Calculated properties

In<sub>6</sub>PSb<sub>4</sub>As [C2]
functional: DFT (PBEsol)
V/N: 31.8 A^3/atom

Ti<sub>2</sub>FeH<sub>2</sub> [I4/mmm]
functional: r2SCAN+rVV10
V/N: 9.3 A^3/atom

AgIn [P2<sub>1</sub>/m]
functional: DFT (PBEsol)
V/N: 20.3 A^3/atom

MnTe [Cmc21], -2.4% biaxial strain in the (100) plane
functional: SevenNet-0+D3(BJ) (machine-learned potential)
V/N: 30.6 A^3/atom
experiment: unstrained MnTe (P63/mmc): volume = 26.62 Å³/atom (diffraction)